Calculated properties

Task: estimate the r2SCAN result for Pb2SnBr6 (I4/mmm).
Answer: electronic part of the relative permittivity (ε_el) 5.37

Task: estimate the r2SCAN result for CaP₂Pb₂ (P6₃/mmc, no. 194).
Answer: electronic part of the relative permittivity (ε_el) 10.13

Experimentally, SSn (Pnma) has an electronic permittivity of 19 (single crystal, along b, 300 K, oscillator fit to polarised far-infrared reflectivity).
Task: estimate the r2SCAN result for alpha-SSn.
Answer: electronic part of the relative permittivity (ε_el) 12.45

Task: estimate the r2SCAN result for post-perovskite NaZnF3 (Cmcm).
Answer: electronic part of the relative permittivity (ε_el) 2.19, minimum optical vibrational frequency 71 cm-1, ω_max(Γ) with LO–TO splitting 508 cm-1 and vibrational frequency of sodium moving in phase with its own copies 195 cm-1

Task: estimate the r2SCAN result for BrLaO (P4/nmm, no. 129).
Answer: electronic part of the relative permittivity (ε_el) 4.30, minimum optical phonon frequency at q = 0 90 cm-1, ω_max(Γ) with LO–TO splitting 528 cm-1 and average frequency of the IR-active modes 119 cm-1

Task: estimate the r2SCAN result for tetragonal CsN₃ (I4/mcm, no. 140).
Answer: electronic part of the relative permittivity (ε_el) 2.54, minimum optical phonon frequency at q = 0 46 cm-1 and ω_max(Γ) with LO–TO splitting 2142 cm-1

Task: estimate the r2SCAN result for CsClF (I4/mmm).
Answer: electronic part of the relative permittivity (ε_el) 2.63, minimum optical phonon frequency at q = 0 34 cm-1, ω_max(Γ) with LO–TO splitting 410 cm-1, lowest polar phonon frequency 82 cm-1 and birefringence Δn at zero frequency 1.84

Task: estimate the r2SCAN result for CuHfKS₃ (Cmcm, no. 63).
Answer: electronic part of the relative permittivity (ε_el) 6.53, minimum optical phonon frequency at q = 0 55 cm-1 and ω_max(Γ) with LO–TO splitting 344 cm-1

Task: estimate the r2SCAN result for Se₂Th (Pnma, no. 62).
Answer: electronic part of the relative permittivity (ε_el) 9.88

Q: What does r2SCAN give for LuO₄Sb (P2/c, no. 13)?
A: The electronic part of the relative permittivity (ε_el) is 3.99, the minimum optical phonon frequency at q = 0 is 99 cm-1 and the ω_max(Γ) with LO–TO splitting is 770 cm-1.

Task: estimate the r2SCAN result for CdCsLiS₂ (P3m1, no. 156).
Answer: electronic part of the relative permittivity (ε_el) 4.27, minimum optical vibrational frequency 54 cm-1, ω_max(Γ) with LO–TO splitting 355 cm-1 and vibrational frequency of lithium moving in phase with its own copies 294 cm-1

Task: estimate the r2SCAN result for CsHfIO₆ (P312, no. 149).
Answer: electronic part of the relative permittivity (ε_el) 2.96

Q: What does r2SCAN give for Cl₆KV (C2/c, no. 15)?
A: The electronic part of the relative permittivity (ε_el) is 5.89.

Q: What does r2SCAN give for Cs₂F₄Hg (I4/mmm, no. 139)?
A: The electronic part of the relative permittivity (ε_el) is 2.56, the minimum optical phonon frequency at q = 0 is 49 cm-1 and the ω_max(Γ) with LO–TO splitting is 383 cm-1.

Task: estimate the r2SCAN result for KLiBeF4 (P63).
Answer: electronic part of the relative permittivity (ε_el) 1.80

Q: What does r2SCAN give for AlNaS₄Si (I-4, no. 82)?
A: The electronic part of the relative permittivity (ε_el) is 3.65, the minimum optical phonon frequency at q = 0 is 107 cm-1, the ω_max(Γ) with LO–TO splitting is 604 cm-1 and the average frequency of the IR-active modes is 231 cm-1.

Q: What does r2SCAN give for I₃PZn₃ (Pm, no. 6)?
A: The electronic part of the relative permittivity (ε_el) is 5.47.

Q: What does r2SCAN give for Br₅HgTl₃ (I4/mcm, no. 140)?
A: The electronic part of the relative permittivity (ε_el) is 5.28.

Q: What does PBEsol give for Na3BO3 (Imm2)?
A: The electronic part of the relative permittivity (ε_el) is 2.47, the minimum optical phonon frequency at q = 0 is 93 cm-1, the ω_max(Γ) with LO–TO splitting is 1312 cm-1 and the Pekar factor 1/ε_∞ − 1/ε_0 is 0.261.

Task: estimate the r2SCAN result for skippenite (Bi₂Se₂Te) (R-3m, no. 166).
Answer: electronic part of the relative permittivity (ε_el) 18.81

Task: estimate the r2SCAN result for LiNbWO6 (R3).
Answer: electronic part of the relative permittivity (ε_el) 5.13, minimum optical vibrational frequency 127 cm-1, ω_max(Γ) with LO–TO splitting 985 cm-1 and Reststrahlen band width (Re ε < 0) within 770–1250 cm⁻¹ 116 cm-1

In the lab, BN (cubic) shows an electronic permittivity of 4.5 (polycrystal, 298 K, hot-pressed compact of crystallites, infrared reflectivity oscillator analysis).
Task: estimate the r2SCAN result for BN (Amm2, no. 38).
Answer: electronic part of the relative permittivity (ε_el) 4.23

Q: What does r2SCAN give for TlF (F-43m)?
A: The electronic part of the relative permittivity (ε_el) is 3.32.

Q: What does r2SCAN give for Y2Ti3MoO12 (P21/c)?
A: The electronic part of the relative permittivity (ε_el) is 5.66, the minimum optical vibrational frequency is 69 cm-1 and the ω_max(Γ) with LO–TO splitting is 904 cm-1.